With r2SCAN meta-GGA, we obtain for ScTi2VO6 (R3) a V/N of 10.8 Å3/atom. Calculations on Sb4Ta2O11 (P-1) with GGA-PBEsol yield a V/N of 14.3 Å3/atom. Calculations on CdBi$_2$O$_6$ (P$\bar{3}$1m) with PET-OMat-S (machine-learned potential) yield a V/N of 14.9 Å3/atom. Experiment gives CdBi2O6 (P321) a volume of 13.93 Å³/atom (diffraction). Calculations on LaPtSn2Si (I4mm) with GGA-PBEsol yield a V/N of 22.4 Å3/atom. Calculations on Ni$_2$Te (Cmcm) with r²SCAN+rVV10 yield a V/N of 17.3 Å3/atom. With MACE-MPA-0 (machine-learned potential), we obtain for CoAl$_6$Ge$_2$ (P$\bar{6}$2m) (P$\bar{6}$2m configuration, 50% heteroatomic pairs) a V/N of 16.1 Å3/atom. With SevenNet-l3i5 (machine-learned potential), we obtain for Sc$_6$Zn$_6$SnSi$_2$ (C2/m) a V/N of 17.6 Å3/atom. With r2SCAN meta-GGA, we obtain for ScPtAu$_2$ (P4/mmm) a V/N of 17.2 Å3/atom. Calculations on Cs$_2$Te$_3$ (Cmc2$_1$) (+2% strain applied along the [100] axis) with MACE-MPA-0 (machine-learned potential) yield a V/N of 49.9 Å3/atom. Calculations on LiMgFeO$_3$ (Imm2) (-1.5% strain applied along the [001] axis) with rigid-ion Morse (force field) yield a V/N of 8.7 Å3/atom. With GGA-PBEsol, we obtain for V$_3$B$_4$ (Immm) (2 GPa) a V/N of 8.3 Å3/atom. Experiment gives V3B4 (Immm) at ambient pressure a volume of 8.62 Å³/atom (295 K, diffraction). Calculations on MgZrBi (P4/nmm) with r2SCAN meta-GGA yield a V/N of 24.4 Å3/atom. With GGA-PBEsol, we obtain for MnCo3Pd (Imm2) (remark: doubtful) a V/N of 11.2 Å3/atom. With bond-order (force field), we obtain for CdZnTe$_2$ (Pna2$_1$) (-3.6% strain applied along the [001] axis) a V/N of 30.0 Å3/atom. With r2SCAN meta-GGA, we obtain for Co4P6N12S (I-43m) (remark: not the ground state) a V/N of 11.8 Å3/atom. With HSE06 hybrid DFT, we obtain for WRu$_8$ (I4/mmm) a V/N of 13.6 Å3/atom. Calculations on NbCr$_3$CN$_3$ (P3m1) with PET-OMat-S (machine-learned potential) yield a V/N of 9.1 Å3/atom. Calculations on Cs$_2$TaOBr$_5$ (I4mm) with PET-MAD-S 1.6 (machine-learned potential) yield a V/N of 34.1 Å3/atom. With r2SCAN meta-GGA, we obtain for GaAl$_7$Sb$_2$As$_6$ (Pm) a V/N of 24.4 Å3/atom. Calculations on C$_2$H$_4$FNS (P$\bar{1}$) (2 GPa) with rev-vdW-DF2 yield a V/N of 9.8 Å3/atom. With PET-OMAD-S (machine-learned potential), we obtain for Ag$_2$AlGaSe$_4$ (I$\bar{4}$) a V/N of 24.2 Å3/atom. With r2SCAN meta-GGA, we obtain for Sn3C4Si3 (Imm2) a V/N of 16.0 Å3/atom. With MACE-MPA-0 (machine-learned potential), we obtain for V4Pd4AgAu3 (C2) a V/N of 15.5 Å3/atom. Calculations on V2AgO6 (P-1) (at 2 GPa) with GGA-PBEsol yield a V/N of 11.2 Å3/atom. With PET-OMat-S (machine-learned potential), we obtain for BaHfP$_2$ (R$\bar{3}$m) a V/N of 24.7 Å3/atom. Calculations on Mn$_2$Zr$_2$CSi$_2$ (I4/mmm) with DFT-LDA yield a V/N of 13.4 Å3/atom. With GGA-PBEsol, we obtain for BaSrCuO$_2$F$_2$ (Cmcm) a V/N of 15.3 Å3/atom. With GGA-PBEsol, we obtain for strontium stannate (SrSnO$_3$) (Imma) (ε$_{biax}$ = -2% in the (100) plane) a V/N of 12.9 Å3/atom. In experiments on unstrained SrSnO3 (Pnma), the volume is 13.13 Å³/atom (diffraction). Calculations on Li$_2$CdSiSe$_3$Te (Cm) with GGA-PBEsol yield a V/N of 25.0 Å3/atom. With HSE06 hybrid DFT, we obtain for Li$_5$NBr$_2$ (Immm) a V/N of 17.1 Å3/atom. Calculations on MgSbTe$_2$I (C2/m) with r2SCAN meta-GGA yield a V/N of 33.6 Å3/atom. With SevenNet-l3i5 (machine-learned potential), we obtain for Zr$_4$O$_2$SbS (P$\bar{6}$m2) (remark: doubtful: it relaxed to a cell whose proportions differ from the given one's by over 8%) a V/N of 16.2 Å3/atom.